| crystal | symmetry | system | functional | remark | result | expt. |
|---|---|---|---|---|---|---|
| KGeSb | #156 | - | DFT (r2SCAN) | - | lattice constant a 4.162 Å; lattice constant c 6.386 Å; density 4.047 g/cm³; mean distance to the nearest neighbour 2.954 Å | - |
| TiSiC₂ | #186 | - | DFT (r2SCAN) | - | lattice constant a 3.228 Å; lattice constant c 10.37 Å; density 3.549 g/cm³; mean distance to the nearest neighbour 1.916 Å; shortest distance from Si to its first shell of neighbours 1.873 Å; longest distance from Si to its first shell of neighbours 1.939 Å | - |
| TaMoRhPt | #47 | - | DFT (r2SCAN) | - | lattice constant a 3.912 Å; lattice constant b 3.919 Å; lattice constant c 3.993 Å; density 15.60 g/cm³; mean distance to the nearest neighbour 2.769 Å | - |
| Ti₃N | #167 | - | DFT (r2SCAN) | - | lattice constant a 5.132 Å; lattice constant c 14.48 Å; density 4.754 g/cm³; mean distance to the nearest neighbour 2.067 Å | - |
| Al₄P₃As | #38 | (010) plane strained biaxially by -4.5% | DFT (r2SCAN) | - | lattice constant a 3.731 Å; lattice constant b 8.062 Å; lattice constant c 10.54 Å; density 2.888 g/cm³; mean distance to the nearest neighbour 2.325 Å; shortest distance from Al to its first shell of neighbours 2.313 Å | - |
| Ti₄TaV₃Mn₂ | #38 | - | DFT (r2SCAN) | - | lattice constant a 4.345 Å; lattice constant b 4.345 Å; lattice constant c 15.37 Å; density 7.268 g/cm³; mean distance to the nearest neighbour 2.555 Å; shortest distance from V to its first shell of neighbours 2.499 Å | - |
| Hf₃S₅Se | #8 | - | r2SCAN+D3(BJ) | - | lattice constant a 13.48 Å; lattice constant b 3.649 Å; lattice constant c 8.688 Å; density 6.244 g/cm³; mean distance to the nearest neighbour 2.545 Å; β of the conventional cell 105.4 ° | - |
| TiIrCoGe | #119 | - | DFT (r2SCAN) | - | lattice constant a 3.873 Å; lattice constant c 7.090 Å; density 11.61 g/cm³; mean distance to the nearest neighbour 2.625 Å | - |
| As2Se3 | P-3m1 | - | HSE06+D3 | - | lattice constant a 3.736 Å; lattice constant c 9.595 Å; density 5.538 g/cm³; mean distance to the nearest neighbour 2.631 Å; shortest distance from Se to its first shell of neighbours 2.596 Å; longest distance from Se to its first shell of neighbours 2.774 Å | As2Se3 (amorphous): density 4.55 g/cm³ |
| GaAlPAs | #160 | [0001] axis strained uniaxially by -2% | DFT (r2SCAN) | - | lattice constant a 3.951 Å; lattice constant c 18.89 Å; density 3.951 g/cm³; mean distance to the nearest neighbour 2.374 Å; shortest distance from As to its first shell of neighbours 2.419 Å; longest distance from As to its first shell of neighbours 2.427 Å | - |
| Ag₂ZnSiTe₄ | #121 | - | DFT (r2SCAN) | - | lattice constant a 6.085 Å; lattice constant c 12.95 Å; density 5.679 g/cm³; mean distance to the nearest neighbour 2.622 Å | - |
| Li2LaAlO4 | I-42m | - | DFT (r2SCAN) | - | lattice constant a 5.196 Å; lattice constant c 6.659 Å; density 4.503 g/cm³; mean distance to the nearest neighbour 1.909 Å | - |
| TaIr5 | P2/m | - | DFT (r2SCAN) | - | lattice constant a 3.885 Å; lattice constant b 3.892 Å; lattice constant c 6.133 Å; density 21.56 g/cm³; mean distance to the nearest neighbour 2.711 Å; mean distance from Ta to its 12 nearest neighbours 2.740 Å | - |
| GeS₂ (germanium disulphide) | #43 | - | DFT-PBEsol | - | lattice constant a 11.00 Å; lattice constant b 22.55 Å; lattice constant c 7.975 Å; density 2.754 g/cm³; mean distance to the nearest neighbour 2.229 Å; shortest distance from S to its first shell of neighbours 2.228 Å | a = 11.66, b = 22.34, c = 6.86 Å (diffraction, on the paper's own axes), density 2.94 g/cm³ (orthorhombic, single crystal) |
| ScIrGa₂ | #63 | - | DFT (r2SCAN) | - | lattice constant a 4.197 Å; lattice constant b 9.637 Å; lattice constant c 6.609 Å; density 9.357 g/cm³; mean distance to the nearest neighbour 2.591 Å; shortest distance from Ga to its first shell of neighbours 2.536 Å | - |
| Sr₂PbSnO₆ | #14 | at a pressure of 4 GPa | hybrid DFT (HSE06) | - | lattice constant a 5.730 Å; lattice constant b 5.800 Å; lattice constant c 9.940 Å; density 7.340 g/cm³; mean distance to the nearest neighbour 2.143 Å; shortest distance from Sn to its first shell of neighbours 2.048 Å | - |
| Cu₂CdGeSe₃Te | #8 | [010] axis strained uniaxially by +1% | DFT (r2SCAN) | - | lattice constant a 8.329 Å; lattice constant b 8.380 Å; lattice constant c 6.947 Å; density 5.733 g/cm³; mean distance to the nearest neighbour 2.466 Å; shortest distance from Se to its first shell of neighbours 2.413 Å | - |
| Ag2POF5 | Imm2 | - | DFT-PBEsol | doubtful | lattice constant a 6.015 Å; lattice constant c 6.245 Å | - |
| Ta₂Sn₂S₇Se | #156 | [11-20] axis strained uniaxially by -1.5% | r2SCAN+D3(BJ) | - | lattice constant a 3.527 Å; lattice constant c 24.00 Å; density 5.852 g/cm³; mean distance to the nearest neighbour 2.515 Å; shortest distance from S to its first shell of neighbours 2.481 Å; longest distance from S to its first shell of neighbours 2.542 Å | - |
| Y₂CN₂O₂ | #194 | - | DFT (r2SCAN) | - | lattice constant a 3.707 Å; lattice constant c 16.37 Å; density 4.259 g/cm³; mean distance to the nearest neighbour 1.797 Å | - |
| K₃NaMoWO₈ | #156 | [11-20] axis strained uniaxially by +0.5% | hybrid DFT (HSE06) | - | lattice constant a 6.093 Å; lattice constant c 7.679 Å; density 3.673 g/cm³; mean distance to the nearest neighbour 2.003 Å; shortest distance from Mo to its first shell of neighbours 1.743 Å; longest distance from Mo to its first shell of neighbours 1.761 Å | - |
| Sc₂InAlN₄ | #166 | (0001) plane strained biaxially by -0.75% | DFT (r2SCAN) | - | lattice constant a 3.131 Å; lattice constant c 30.66 Å; density 5.506 g/cm³; mean distance to the nearest neighbour 2.190 Å; shortest distance from N to its first shell of neighbours 2.128 Å; longest distance from N to its first shell of neighbours 2.283 Å | - |
| MgVO₃ | #63 | (100) plane strained biaxially by -0.8% | hybrid DFT (HSE06) | - | lattice constant a 5.278 Å; lattice constant b 9.996 Å; lattice constant c 5.175 Å; density 2.998 g/cm³; mean distance to the nearest neighbour 1.810 Å; shortest distance from V to its first shell of neighbours 1.630 Å | - |
| Cs2HgClBr3 | Immm | - | DFT (r2SCAN) | - | lattice constant a 5.522 Å; lattice constant b 5.613 Å; lattice constant c 17.55 Å; density 4.526 g/cm³; mean distance to the nearest neighbour 3.011 Å | - |
| Rb₂HfBr₄I₂ | #12 | [010] axis strained uniaxially by +2.4% | DFT (r2SCAN) | - | lattice constant a 13.63 Å; lattice constant b 7.902 Å; lattice constant c 7.804 Å; density 4.413 g/cm³; mean distance to the nearest neighbour 2.899 Å; shortest distance from I to its first shell of neighbours 2.868 Å | - |
| rock-salt calcia | - | (111) plane strained biaxially by -1% | DFT (r2SCAN) | - | lattice constant a 4.787 Å; density 3.397 g/cm³; mean distance to the nearest neighbour 2.393 Å; shortest distance from Ca to its first shell of neighbours 2.393 Å; longest distance from Ca to its first shell of neighbours 2.393 Å; strain normal to the (111) plane 0.584 % | unstrained CaO (Fm-3m): density 3.4 g/cm³ (298 K); unstrained CaO (cubic, Fm-3m): a = 4.811 Å |
| t-zirconium oxide | - | - | DFT (r2SCAN) | - | lattice constant a 3.603 Å; lattice constant c 5.226 Å; density 6.031 g/cm³; mean distance from Zr to its 4 nearest neighbours 2.077 Å | a = 5.11 Å (tetragonal, face-centred fluorite-type cell), density 6.1 g/cm³ (tetragonal) |
| Cd₅ZnS₂Te₄ | #156 | - | DFT (r2SCAN) | - | lattice constant a 4.421 Å; lattice constant c 21.73 Å; density 5.428 g/cm³; mean distance to the nearest neighbour 2.637 Å | - |
| CsAuMgTe2 | Cmme | -3% biaxial strain in the (010) plane | hybrid DFT (HSE06) | - | lattice constant a 6.785 Å; lattice constant b 15.83 Å; lattice constant c 6.637 Å; density 5.678 g/cm³; mean distance to the nearest neighbour 2.904 Å; shortest distance from Te to its first shell of neighbours 2.592 Å | - |
| SrAcGaO₄ | #107 | - | DFT (r2SCAN) | - | lattice constant a 3.866 Å; lattice constant c 13.03 Å; density 7.649 g/cm³; mean distance to the nearest neighbour 2.168 Å | - |
| Pb2SnS3 | Immm | +0.5% biaxial strain in the (010) plane | hybrid DFT (HSE06) | - | lattice constant a 4.205 Å; lattice constant b 5.915 Å; lattice constant c 12.62 Å; density 6.658 g/cm³; mean distance to the nearest neighbour 2.945 Å; shortest distance from Pb to its first shell of neighbours 2.958 Å | - |
| Ag₂InBS₄ | #82 | - | DFT (r2SCAN) | - | lattice constant a 5.658 Å; lattice constant c 10.11 Å; density 4.820 g/cm³; mean distance to the nearest neighbour 2.165 Å; shortest distance from S to its first shell of neighbours 1.940 Å; longest distance from S to its first shell of neighbours 1.940 Å | - |